orthorhombic MgCdZn2O4 (space group Cmmm), +0.75% shear strain between [010] and [001]
functional: SevenNet-0 (machine-learned potential)
frequency of the lowest Γ-point optical mode (negative values denote imaginary frequencies): -25.23 cm-1

ScSeF (space group C2/m)
functional: SevenNet-l3i5+D3(BJ) (machine-learned potential)
frequency of the lowest Γ-point optical mode (negative values denote imaginary frequencies): 73.98 cm-1

WP2 (space group C2/m), +3% biaxial strain in the (100) plane
functional: PBEsol
frequency of the lowest Γ-point optical mode (negative values denote imaginary frequencies): 120.8 cm-1

tetragonal Ti4Zn (space group I4/mmm)
functional: r²SCAN
frequency of the lowest Γ-point optical mode (negative values denote imaginary frequencies): 123.5 cm-1

tetragonal Ag2Ni2AsP (space group P4mm)
functional: PBEsol
frequency of the lowest Γ-point optical mode (negative values denote imaginary frequencies): 56.68 cm-1

monoclinic Hg2CdSeTe2 (space group Cm)
functional: PBEsol
frequency of the lowest Γ-point optical mode (negative values denote imaginary frequencies): 22.11 cm-1
mean κ_lat (T = 300 K): 1.165 W/(m K)
mean κ_lat of the monoisotopic crystal at T = 300 K: 1.167 W/(m K)

β-BaHfP2O8, -0.75% biaxial strain in the (0001) plane
functional: r²SCAN
frequency of the lowest Γ-point optical mode (negative values denote imaginary frequencies): -91.78 cm-1
mean electronic dielectric constant ε∞: 2.854
direction-averaged n(0): 1.689
optical birefringence (extraordinary minus ordinary): 0.009

monoclinic CsSnH (space group P2_1/m)
functional: PBEsol+SOC
frequency of the lowest Γ-point optical mode (negative values denote imaginary frequencies): 48.48 cm-1

BaSrBiVO6 (space group R3)
functional: r²SCAN
frequency of the lowest Γ-point optical mode (negative values denote imaginary frequencies): 102.0 cm-1

orthorhombic Hg4CdSe2Te3 (space group Imm2), on the lattice of Hg4ZnSe2Te3
functional: PET-OMat-S (machine-learned potential)
frequency of the lowest Γ-point optical mode (negative values denote imaginary frequencies): 15.35 cm-1

Ru2NiAl3 (space group Cmmm)
functional: LDA
frequency of the lowest Γ-point optical mode (negative values denote imaginary frequencies): 148.0 cm-1

rhombohedral Sr2HgO3 (space group R-3m)
functional: PBEsol
frequency of the lowest Γ-point optical mode (negative values denote imaginary frequencies): 74.78 cm-1
mean electronic dielectric constant ε∞: 4.013
mean κ_lat (T = 300 K): 5.385 W/(m K)
300 K lattice thermal conductivity (LTC) transverse to the c axis: 4.658 W/(m K)
c-axis lattice thermal conductivity at 300 K: 6.840 W/(m K)
mean κ_lat of the monoisotopic crystal at T = 300 K: 5.415 W/(m K)

orthorhombic Mo5Pt3 (space group Cmmm)
functional: HSE06
frequency of the lowest Γ-point optical mode (negative values denote imaginary frequencies): 94.47 cm-1

triclinic SOF2 (space group P1)
functional: HSE06+D3(BJ)
frequency of the lowest Γ-point optical mode (negative values denote imaginary frequencies): 47.97 cm-1

orthorhombic HfO2 (space group Pmn2_1), +3.38% shear strain between [100] and [010]
functional: r²SCAN
frequency of the lowest Γ-point optical mode (negative values denote imaginary frequencies): 115.0 cm-1
mean electronic dielectric constant ε∞: 4.689
direction-averaged n(0): 2.165
experimental value: unstrained HfO2 (phase not stated): electronic permittivity 4 (refractive index squared), refractive index 1.95 (infrared)

Cu3Au-type HfIr3, at 2 GPa
functional: PET-OMAD-S (machine-learned potential)
frequency of the lowest Γ-point optical mode (negative values denote imaginary frequencies): 133.3 cm-1

orthorhombic CdPtSn2O6 (space group Cmmm), at 3 GPa
functional: r²SCAN
frequency of the lowest Γ-point optical mode (negative values denote imaginary frequencies): 69.06 cm-1

BaSr3S4 (space group Cmmm)
functional: PBEsol
frequency of the lowest Γ-point optical mode (negative values denote imaginary frequencies): 76.49 cm-1
mean electronic dielectric constant ε∞: 4.907
mean κ_lat (T = 300 K): 6.065 W/(m K)
mean κ_lat of the monoisotopic crystal at T = 300 K: 6.099 W/(m K)
direction-averaged n(0): 2.215

hexagonal PtSn, +1.5% biaxial strain in the (0001) plane, other dimensions held
functional: r²SCAN
frequency of the lowest Γ-point optical mode (negative values denote imaginary frequencies): 64.72 cm-1

rhombohedral MgCd4SeTe4 (space group R3m)
functional: PET-OMAD-S+D3(BJ) (machine-learned potential)
frequency of the lowest Γ-point optical mode (negative values denote imaginary frequencies): 17.73 cm-1

trigonal Sr3SSe2 (space group P-3m1), +0.5% uniaxial strain along [1-100]
functional: HSE06
frequency of the lowest Γ-point optical mode (negative values denote imaginary frequencies): 77.46 cm-1

Ruddlesden-Popper Sr2TiO4 (space group I4/mmm), +0.75% shear strain between [001] and [110]
functional: r²SCAN
frequency of the lowest Γ-point optical mode (negative values denote imaginary frequencies): 118.2 cm-1
mean κ_lat (T = 300 K): 6.434 W/(m K)
300 K lattice thermal conductivity (LTC) transverse to the c axis: 6.946 W/(m K)
c-axis lattice thermal conductivity at 300 K: 5.410 W/(m K)
mean κ_lat of the monoisotopic crystal at T = 300 K: 6.460 W/(m K)
experimental value: Sr2TiO4 (I4/mmm): thermal conductivity 2.9 W/(m K) (film, 200 nm, along c, 295 K, time-domain thermoreflectance)

orthorhombic Al4AsP3 (space group Amm2)
functional: PET-OMat-S+D3(BJ) (machine-learned potential)
frequency of the lowest Γ-point optical mode (negative values denote imaginary frequencies): 77.26 cm-1

chalcopyrite BeSiN2, at 10 GPa
functional: PBEsol
frequency of the lowest Γ-point optical mode (negative values denote imaginary frequencies): 429.4 cm-1
mean κ_lat (T = 300 K): 244.7 W/(m K)
300 K lattice thermal conductivity (LTC) transverse to the c axis: 233.9 W/(m K)
c-axis lattice thermal conductivity at 300 K: 266.2 W/(m K)
mean κ_lat of the monoisotopic crystal at T = 300 K: 258.9 W/(m K)